{"formula": "ordered GaAs₀.₈Sb₀.₂(11-20) slab", "sg": "#160", "case": "d_slab = 8.1 Å", "xc": "PBEsol", "calculated band gap Eg [eV]": 0.8}
{"formula": "rhombohedral LiNbO₃", "sg": "#161", "lab value": "shear modulus = 68 GPa, Young's modulus = 170 GPa, C11 = 203 GPa (trigonal, 298 K), C12 = 55 GPa (single crystal, 298 K), C13 = 75 GPa (single crystal, constant field), C33 = 241.3 GPa (single crystal, congruent composition)", "xc": "PBEsol", "VRH shear modulus G [GPa]": 65.14, "Hill-averaged Young's modulus [GPa]": 164.1, "elastic tensor component C11 [GPa]": 198.8, "elastic tensor component C12 [GPa]": 60.45, "elastic tensor component C13 [GPa]": 69.00, "elastic tensor component C33 [GPa]": 233.6}
{"formula": "HfNbTi₂O₈", "sg": "#35", "case": "neutral V_O defect (site 1 of 4), 24 atoms per supercell, pure elements as reference", "xc": "MACE-MPA-0 (machine-learned potential)", "ΔEf [eV]": 6.2}
{"formula": "KO₃Cl phase II(11-20) slab", "sg": "#160", "case": "d_slab = 17.1 Å", "xc": "LDA", "remark": "doubtful: it includes the strain energy of another functional's geometry", "E_surf [J/m2]": 0.4}
{"formula": "BiSbSeTe₂", "sg": "#11", "xc": "r2SCAN+D3(BJ)", "formation enthalpy [eV/atom]": -0.3}
{"formula": "Fe₇Co₅NiPt", "sg": "#38", "xc": "PBE", "mean Pt–neighbor distance (14 nearest neighbors) [angstrom]": 2.752}
{"formula": "MnP-type FeP(100) slab", "case": "d_slab = 10.2 Å", "xc": "AM05", "remark": "not the ground state", "total magnetic moment per atom [Bohr magnetons per atom]": 0.4}
{"formula": "sulvanite-type Cu₃TaS₄", "sg": "#215", "case": "Zn_Cu defect, Zn doping level: 8.33%", "xc": "PBEsol", "unit-cell edge length a [angstrom]": 5.452, "avg. dopant–NN distance (4 neighbors) [angstrom]": 2.394, "volume change per atom [%]": 0.216}
{"formula": "4H-SiC", "lab value": "band gap = 3.2 eV (4H, scanning tunnelling spectroscopy)", "xc": "AM05", "calculated band gap Eg [eV]": 2.1}
{"formula": "LiZn(110) slab", "sg": "#221", "case": "d_slab = 4.3 Å", "xc": "PBE+D3", "electronic density of states near the Fermi level (within about 0.2 eV) [states/eV per atom]": 0.556}
{"formula": "CdZnTe2", "sg": "P3m1", "xc": "PET-OMAD-S+D3(BJ) (machine-learned potential)", "cell volume per atom [Å³/atom]": 30}
{"formula": "MnBi₂Te₄", "case": "neutral V_Te defect (next to 3 Mn) in a sheet, calculated in a cell of 28 atoms", "xc": "PBEsol", "remark": "doubtful", "WF [eV]": 4.3}
{"formula": "Cs₂PdPt₂Se₄", "sg": "#69", "xc": "HSE06@PBE", "calculated band gap Eg [eV]": 1.7}
{"formula": "In₂Ga₂PAs₃", "sg": "#160", "case": "neutral As_In defect (next to 4 As), calculated in a cell of 32 atoms", "xc": "PBEsol", "average outward relaxation of the first-neighbor shell around the defect [angstrom]": -0.011, "largest displacement of a host atom [angstrom]": 0.041}
{"formula": "SrMgSnZrO₆", "sg": "#82", "xc": "MACE-MPA-0 (machine-learned potential)", "formation enthalpy [eV/atom]": -2.7}
{"formula": "Al₂B₃N₅", "sg": "#8", "xc": "PBEsol", "unit-cell edge length a [angstrom]": 9.085, "cell parameter along the b axis [angstrom]": 2.751, "c-axis length [angstrom]": 6.859, "lattice angle β of the conventional cell [deg]": 118.1}